Simulation summary

cubic BaF2 [Fm-3m] by SevenNet-0 (machine-learned potential) → volume 20.6 Å³/atom; vs experimental value: volume 19.86 Å³/atom (diffraction)
berndtite (SnS2) [P-3m1], +3% biaxial strain in the (0001) plane, other dimensions held by GW (G0W0 from PBE) → theoretical band gap 1.90 eV; vs experimental value: unstrained SnS2 (hexagonal, P-3m1): band gap 2.3 eV
BaSnTi2O6 [Amm2] by DFT-PBEsol → lowest optical phonon at the zone centre (negative if imaginary) -31.57 cm⁻¹, mean electronic relative permittivity 6.604, long-wavelength refractive index (mean over directions) 2.570
SrCaZrVO6 [Pmmm] by DFT-PBEsol → density of states within about 0.2 eV of the Fermi level 0.256 states/eV per atom, spin polarisation near the Fermi level 93.01 %, largest spin moment on one atom 0.885 μB
GeSn2N4 [I-42d], at 16 GPa by HSE06@PBE → theoretical band gap 2.50 eV
InGaS2, sheet, +2% biaxial strain in its plane by PET-MAD-S 1.6 (machine-learned potential) → energy relative to the unstrained cell 6.815 meV/atom, mean in-plane stress, positive in tension 1.728 N/m
1T-PtSe2 [P-3m1], at 0.5 GPa by PBE+D3(BJ) → lattice constant a 3.768 Å, lattice constant c 4.777 Å, density 9.979 g/cm³, mean distance to the nearest neighbour 2.525 Å, shortest distance from Pt to its first shell of neighbours 2.525 Å, longest distance from Pt to its first shell of neighbours 2.525 Å; vs experimental value: PtSe2 (Cd(OH)2 type, P-3m1) at ambient pressure: a = 3.728, c = 5.081 Å (293 K, X-ray powder diffraction); PtSe2 (P-3m1) at ambient pressure: density 9.53 g/cm³
Sr2HfZrO6 [C2/m] by MS2 → volume 13.7 Å³/atom
B3P2As [I-4m2], +1% uniaxial strain along [100], other dimensions held by DFT-PBEsol → hole mass (harmonic mean over directions) 0.263 m_e, energy relative to the unstrained cell 1.352 meV/atom, uniaxial stress, positive in tension 3.640 GPa
CdZn3O4 [Amm2], +4.5% biaxial strain in the (001) plane, other dimensions held by DFT-PBE → mean distance to the nearest neighbour 2.084 Å, shortest distance from Zn to its first shell of neighbours 2.028 Å, longest distance from Zn to its first shell of neighbours 2.136 Å
ScNbP2I2 [Pm] by vdW-DF-C09 → volume 26.9 Å³/atom
TaMoCN [P-6] by SCAN (remark: doubtful: it includes the strain energy of another functional's geometry) → formation energy -0.49 eV/atom
HfSi5C6 [P3m1] by DFT-PBEsol (remark: without LO-TO splitting) → highest zone-center phonon frequency 899 cm-1
RbAlO2 [Pna21], -1% biaxial strain in the (001) plane by DFT-PBE → mean electron effective mass 0.39 m_e
LiLaPbP2 [Pmmm], -0.75% uniaxial strain along [100] by PET-MAD-S 1.6 (machine-learned potential) → volume 22.0 Å³/atom
HfZrN [Pm] by optB88-vdW → theoretical band gap 0.00 eV